Calculated properties

YTOS (Y2Ti2O5S2) (space group I4/mmm) / DD-RSH-CAM with spin-orbit coupling / computed energy gap 2.63 eV; vs observed: band gap = 1.9 eV (Ruddlesden-Popper type layered perovskite, tetragonal, powder, UV-vis diffuse reflectance spectroscopy)
Al6Ge5 (space group R-3c) / Boltzmann equation in r2SCAN / off-diagonal fraction κ_OD/κ_L at 300 K (BTE, r2SCAN) 4.26 % / ratio of maximum to minimum directional lattice thermal conductivity at 300 K from the Boltzmann transport equation with the r2SCAN functional 1.13 / lowest directional κ_L at 300 K (r2SCAN, phonon BTE) 6.21 W/(m·K) / r2SCAN average phonon linewidth-to-frequency ratio at 300 K 1.9 % / r²SCAN-calculated mean κ_ph at 300 K 6.48 W/(m·K)
Ag2CdGeSe2Te2 (space group C2) / r2SCAN meta-GGA / shear modulus μ 14 GPa / E-modulus 38 GPa
cubic strontium stannate (space group Pm-3m), (110) surface plane / r2SCAN meta-GGA / γ_surf 1.40 J/m^2
KNdO2 (space group R-3m) / r2SCANh (remark: without LO-TO splitting) / highest Γ-point phonon frequency 454 cm-1
MgNiGe (space group Pnma) / r2SCAN meta-GGA / plasma frequency anisotropy ω_p,mid/ω_p,max along the principal axes 0.81 / flat-surface absorptance averaged over the solar spectrum 39 % / visible light transmittance of a film 10 nm thick 35 % / localised surface plasmon Q factor (−ε_1/ε_2) for 633 nm light 0.41 / R(633 nm) 59 % / polarization-dependent reflectance difference (633 nm) 11 points
As5Ca2Cu6 (space group C2/m) / r2SCAN meta-GGA / total magnetic moment per atom 0.00 μB per atom
cobalt chromite spinel, double counting: following, kelvin: 600 / r2SCAN+DMFT at 600 K / magnetic-ion share of the DMFT DOS at the gap edge where that share is smaller (0 if gapless or if a wide band sets the gap) 57 %
O5Y2Zr (space group C2/c) / the Bethe-Salpeter equation for an X-ray absorption spectrum (on r2SCAN's bands) (remark: at one of O's 3 sites) / BSE absorption cross-section at the first O K-edge peak 1.68 Mb
AsGaSZn (space group R3m) / perturbation theory (r2SCAN) / high-frequency dielectric constant used as input to AMSET 7.9
BaHf(BO3)2 (space group R-3) / DD-r2SCANH with spin-orbit coupling / computed energy gap 8.39 eV
A15 trichromium silicide, (210) surface plane / r2SCAN meta-GGA / work function Φ 4.48 eV; vs observed: Cr3Si (phase not stated): work function = 3.23 eV (1400 K, thermionic emission)
ordered Hg0.5Zn0.5S (space group R3m) / r2SCAN+rVV10 / enthalpy of formation -0.55 eV per atom
Be4Ru (space group Cmcm), (100) surface plane / DFT (PBEsol) / work function Φ 5.08 eV
Li3NbS4 (space group P-43m) / HSE06 hybrid DFT / total magnetic moment per atom 0.00 μB per atom
PRbSe3 (space group P3_121) / r2SCAN+rVV10 / mass per unit volume 3.94 g/cm^3 / E_compound − E_competing phases -12 meV per atom / energy of cohesion 3.14 eV per atom